Calculated properties

Cu2Sb (copper antimonide) (#129), Fe-for-Cu substitution (FeCu) (12-fold site), 1 in 16 / r2SCAN (remark: doubtful) / total magnetic moment per cell 2.518 μB
CdZn2O3 (cadmium zinc oxide) (#156), In-for-Cd substitution (InCd) (site 2 of 2), 1 in 6 / PBEsol (remark: doubtful) / substitution energy E_sub -1.3 eV
Ge7Si (R3), As substituting for Si, 1 in 4 / LDA / substitution energy E_sub 0.1 eV
Ga2Al3As4Sb (Cm), neutral As vacancy (site 1 of 4), 30-atom cell, from the pure elements / PET-OMat-S (machine-learned potential) / defect formation energy 3.1 eV
SnSi3CGe3 (Cm) / PBEsol / closest atom–atom distance 1.898 Å
ordered Cd0.5Zn0.5S0.5Se0.5 (#156), neutral antisite Cd on the S sublattice (CdS), 36-atom cell / PBE+D3(BJ) (remark: doubtful) / total magnetic moment per cell 0.157 μB / largest single-site spin moment (m_max) 0.028 μB
In3AlGa2N6 (indium aluminum gallium nitride) (#8) / PBEsol / effective mass of electrons 0.10 m_e
In5GaSe6 (indium gallium selenide), free-standing 2D crystal / MS2 (remark: doubtful) / E_vac − E_CBM 4.3 eV
ordered Ga0.2Al0.8As (#44) / PBE+D3 / effective mass of electrons 0.10 m_e
ordered K0.4Na0.6Br (#139), Sr-for-K substitution (SrK), 1 in 10 / PBE (remark: doubtful: it includes the strain energy of another functional's geometry) / substitution energy E_sub 0.8 eV
AlSb (aluminum antimonide) (#216), neutral Sb vacancy (VSb), 32-atom cell / PBE / average outward displacement of the defect's nearest neighbors -0.306 Å / largest displacement of a host atom 0.306 Å
SnGe2SeTe2 (#156) / LDA / unit-cell parameter a 4.149 Å / length of lattice vector c 10.35 Å
ZrN (zirconium nitride) (#194), neutral interstitial H atom (H_i), 36-atom cell / optB88-vdW / N(E) within ~0.4 eV of EF 0.262 states/eV per atom
ordered In0.5Ga0.5As0.5Sb0.5(11-20) surface (#160), 8.8 Å film / PBE / E_vac − E_CBM 4.0 eV
CoPtNi intermetallic (#156), Ir-for-Pt substitution (IrPt), 1 in 9 / rev-vdW-DF2 (remark: doubtful: it includes the strain energy of another functional's geometry) / substitution energy E_sub 0.2 eV
wurtzite ZnS(10-10) surface (#186), 13.3 Å film / PBEsol (remark: doubtful: it includes the strain energy of another functional's geometry) / surface energy γ 0.5 J m⁻²
BiSbS3 (#8) / r2SCAN+D3(BJ) / effective mass of electrons 0.29 m_e
ReSSe (#164) / PBE+D3(BJ) / N(E) within ~0.2 eV of EF 0.640 states/eV per atom
Si2CGe (P-4m2) / r2SCAN / N(E) within ~0.4 eV of EF 0.091 states/eV per atom
CdZnS2, (11-20) film, about 8 Å thick (on the ordered crystal's own axes) / SCAN / calculated VBM–CBM gap 2.6 eV
MnFePd6 intermetallic (#225), neutral Fe vacancy (VFe), 32-atom cell, from the pure elements / PBE / defect formation energy 1.6 eV
C54 TiSi2(100) surface, 3.6 Å film / PW91 (remark: doubtful: it includes the strain energy of another functional's geometry) / surface energy γ 1.9 J m⁻²
NaAlSi (sodium aluminum silicide) (#129), neutral Na vacancy (VNa), 24-atom cell / r2SCAN / average outward displacement of the defect's nearest neighbors -0.048 Å / largest displacement of a host atom 0.118 Å
TiSn2S6 (titanium tin sulfide) (#12) / PET-OMAD-S+D3(BJ) (machine-learned potential) / volume per atom 20 Å³/atom
TaWN2 (tantalum tungsten nitride) (#25), As-for-N substitution (AsN) (next to 6 Ta), 1 in 12 / r2SCAN / substitution energy E_sub 5.0 eV
ordered Hf0.5Ti0.5S2 (#10), free-standing 2D crystal, 1 layer / PBE+D3(BJ) / energy of cleavage 0.5 J m⁻²
ordered Ta0.6Nb0.4 (#12), Pb-for-Ta substitution (PbTa) (site 2 of 2), 1 in 15 / PET-OMat-S (machine-learned potential) / substitution energy E_sub 0.8 eV
ilmenite-type LiNbO3 / PBEsol / mass density 4.456 g/cm^3 / average nearest-neighbour interatomic distance 1.936 Å / unit-cell parameter a 5.193 Å / length of lattice vector c 14.16 Å / average nearest-neighbor distance around Li (CN = 6) 2.185 Å [lab value: a = 5.212, c = 14.356 Å (diffraction); LiNbO3 (trigonal 3m, R3c): density = 4.64 g/cm³ (single crystal)]
LaI2 (lanthanum iodide) (#139) / r2SCAN+rVV10 / N(E) within ~0.2 eV of EF 0.365 states/eV per atom / Fermi velocity averaged over the Fermi surface 4.727 10⁵ m/s
NiAuSn2 intermetallic (#164), (11-20)-oriented surface, 10.4 Å film / PBE / average nearest-neighbour interatomic distance 2.624 Å / z_max − z_min of the slab's atomic positions 8.422 Å / closest atom–atom distance 2.563 Å
rocksalt PbSe (#225) / PBE / calculated VBM–CBM gap 0.4 eV [lab value: band gap = 0.28 eV (300 K)]
WSeTe (Pnnm) / rev-vdW-DF2 / unit-cell parameter a 5.890 Å / lattice constant b 13.78 Å / length of lattice vector c 3.418 Å / mass density 9.352 g/cm^3 / average nearest-neighbour interatomic distance 2.608 Å / average interlayer spacing 6.888 Å